{"formula": "InSc4Y3N8", "sg": "Pm", "case": "at 6 GPa", "xc": "HSE", "computed band gap Eg [eV]": 1.46}
{"formula": "SnNi", "sg": "Pnma", "case": "-2.25% uniaxial strain along [001], other dimensions held", "xc": "BLYP", "computed band gap Eg [eV]": 0.00}
{"formula": "HfO2", "sg": "P42/nmc", "xc": "GW (G0W0 from PBE)", "computed band gap Eg [eV]": 6.35, "measured": "HfO2 (amorphous): band gap = 5.7 eV (electron energy loss spectroscopy)"}
{"formula": "quartz (SiO2)", "sg": "P3221", "xc": "HSE03", "computed band gap Eg [eV]": 7.44, "measured": "band gap = 9.0 eV (quartz, approximate)"}
{"formula": "CuGaSSe", "sg": "Cc", "xc": "B3LYP", "computed band gap Eg [eV]": 1.76, "measured": "CuGaSSe (I-42d): band gap = 2.08 eV (experimental value quoted from Samanta)"}
{"formula": "Ga3InO6", "sg": "Cm", "case": "+1.5% biaxial strain in the (001) plane", "xc": "HSE06@PBE", "computed band gap Eg [eV]": 3.09, "measured": "In0.5Ga1.5O3 (alloy, monoclinic beta-Ga2O3 type (dominant), C2/m): band gap = 4.55 eV (film)"}
{"formula": "Li4ReO4", "sg": "I4/m", "xc": "revTPSS", "computed band gap Eg [eV]": 0.00}
{"formula": "Na4BrCl3", "sg": "Pm-3m", "case": "+1.5% biaxial strain in the (001) plane", "xc": "HSE06@PBE", "computed band gap Eg [eV]": 6.03}
{"formula": "Zn3PSb", "sg": "Pmm2", "case": "+2.4% biaxial strain in the (001) plane", "xc": "LDA", "computed band gap Eg [eV]": 0.00}
{"formula": "ZnGeCl6", "sg": "R-3", "case": "on the lattice of ZnSnCl6", "xc": "HSE06@PBE", "computed band gap Eg [eV]": 2.21}
{"formula": "VRbCl3", "sg": "P63/mmc", "case": "+2.25% biaxial strain in the (0001) plane", "xc": "GGA-PBEsol", "computed band gap Eg [eV]": 0.23}
{"formula": "InGa2P3", "sg": "Imm2", "case": "on the lattice of InGa2As3", "xc": "mBJ", "computed band gap Eg [eV]": 1.49}
{"formula": "VCrO4-III", "case": "-1% uniaxial strain along [001]", "xc": "PW91", "computed band gap Eg [eV]": 0.79, "measured": "VCrO4 (Cmcm): optical gap = 2.62 eV (from a Tauc plot for direct transitions, at room temperature, by optical absorption, on a pressed polycrystalline pellet)"}
{"formula": "FeO", "sg": "P42/mmc", "xc": "LDA", "remark": "not the ground state", "computed band gap Eg [eV]": 0.00}
{"formula": "GaRbO2", "sg": "Fd-3m", "case": "-1% biaxial strain in the (001) plane", "xc": "LDA", "computed band gap Eg [eV]": 2.47}
{"formula": "CeBaNaAsO6", "sg": "F-43m", "case": "-3% biaxial strain in the (001) plane", "xc": "LAK", "computed band gap Eg [eV]": 2.34}